DFT results

HSE06 run on 36H-CSi, -1.5% biaxial strain in the (0001) plane finished: calculated Eg = 2.65 eV [experiment: unstrained CSi (6H, P63mc): band gap = 3.02 eV]
HSE06 run on double perovskite La₂NiO₆Pt, spins ferromagnetic finished: calculated Eg = 3.37 eV
SOGGA run on Ag₈In₅Ni (space group Amm2, orthorhombic) finished: calculated Eg = 0.00 eV
LAK run on Br₆Cs₂HgPd (space group I4/mmm, tetragonal) finished: calculated Eg = 1.15 eV
HSE06 run on double perovskite Cl₆Cs₂NaYb, -2.4% biaxial strain in the (001) plane (remark: 4f levels left out) finished: calculated Eg = 6.80 eV [experiment: Cl6Cs2NaYb (Fm-3m): optical gap = 4.12 eV (nanostructure, UV-vis absorption)]
SCAN run on As₂O₆Te (space group Aea2, orthorhombic) finished: calculated Eg = 1.15 eV
LDA run on Ag, -0.75% biaxial strain in the (110) plane finished: calculated Eg = 0.00 eV [experiment: unstrained Ag (Fm-3m): band gap = 0 eV (a metal, no gap)]
vdW-DF3-opt2 run on CdIn₄Pd (space group P4/mmm, tetragonal) finished: calculated Eg = 0.00 eV